Compound  Symmetry  Case  Method  Result  experiment
A15 Cr3Ir  -  no spin  DFT-r2SCAN  density 11.80 g/cm³; cohesive energy 4.25 eV/atom; states at Fermi level 1.293 per eV per atom  -
Ca4BiBr5  #65  -  the study of doping limits (r2SCAN+rVV10, against HSE06's band edges)  p-type doping limit above the valence-band top 0.79 eV; n-type doping limit below the conduction-band bottom -0.35 eV  -
ordered Mg0.125Cd0.875Te (110)  #216  -  the study of adsorption in HSE06+D4 (starting from r2SCAN+rVV10's structures)  adsorption energy of CO by HSE06+D4 -0.52 eV  -
1T-TiS2  P-3m1  -  r2SCAN+D4  volume 19.5 Å³ per atom  volume 19.14 Å³/atom (diffraction)
BiInO2  #166  -  r2SCAN+rVV10  density 8.87 g/cm³; energy above competing phases 59 meV/atom; cohesive energy 4.11 eV/atom; states at Fermi level 0.13 per eV per atom  -
trigonal PtBi2  #157  -  r2SCAN+rVV10  formation energy -0.22 eV per atom  -
Mg8Cd8OTe8Se7  P1  -  HSEsol  volume 28.7 Å³ per atom  -
double perovskite Ba2CaTeO6  -  -  r2SCAN+rVV10  depth of the self-trapped hole's level 1.66 eV; hole self-trapping energy 0.44 eV  -